Simulation summary

When SnTe2 (tin ditelluride) in P-3m1, no. 164 is calculated with r2SCAN meta-GGA, the net spin moment is 0.00 μ_B/atom.
We ran r2SCAN meta-GGA on Pb3Cu6ZnFe2S12 in I-4, no. 82 (remark: the magnetic order is undecided) and found that its net spin moment is 0.32 μ_B/atom.
When D019 Fe3Sn in P6_3/mmc, no. 194 is calculated with r²SCAN+rVV10, the net spin moment is 1.98 μ_B/atom. As measured, it has a net moment of 1.7 μB/atom (at 2 K, by SQUID magnetometry, on a single crystal).
We ran r²SCAN+rVV10 on the thallium lanthanum titanium oxide TlLaTiO4 in P4/nmm, no. 129 and found that its net spin moment is 0.00 μ_B/atom.
We ran vdW-DF3-opt2 on the lanthanum iridium iodide La4Ir2I3 in P-3m1, no. 164 and found that its net spin moment is 0.00 μ_B/atom.
We ran r²SCAN+D4 on GaSiTe in R-3m and found that its net spin moment is 0.00 μ_B/atom.
We ran r²SCAN+U on CuPO4 in C2/c and found that its net spin moment is 0.00 μ_B/atom.
When Mn2Fe3Al3 in Immm is calculated with r2SCAN meta-GGA, the net spin moment is 0.00 μ_B/atom.
We ran r2SCAN meta-GGA on MoSi2-type Zr2Pd and found that its net spin moment is 0.00 μ_B/atom.
When the barium nickel oxide Ba3NiO4 in R-3c, no. 167 is calculated with r2SCAN meta-GGA (remark: the magnetic order is undecided), the net spin moment is 0.25 μ_B/atom.
When the Sc-Zr compound ScZr7 in Immm, no. 71 is calculated with r2SCAN meta-GGA, the net spin moment is 0.00 μ_B/atom.
When Er3AsS2 in P-3m1, no. 164 is calculated with r2SCAN meta-GGA (remark: 4f moments left out), the net spin moment is 0.00 μ_B/atom.
We ran r2SCAN meta-GGA on the Na-Ba compound NaBa6 in P-1, no. 2 (remark: the magnetic order is undecided) and found that its net spin moment is 0.10 μ_B/atom.
When Mg2Ga2Se2S3 in P-3m1, no. 164 is calculated with r²SCAN+rVV10, the net spin moment is 0.00 μ_B/atom.
We ran HSE06 hybrid DFT on Ca3Ti2O7 in Cmc21 and found that its net spin moment is 0.00 μ_B/atom.
When SrAg2GeS4 in I222 is calculated with HSE06 hybrid DFT, the net spin moment is 0.00 μ_B/atom.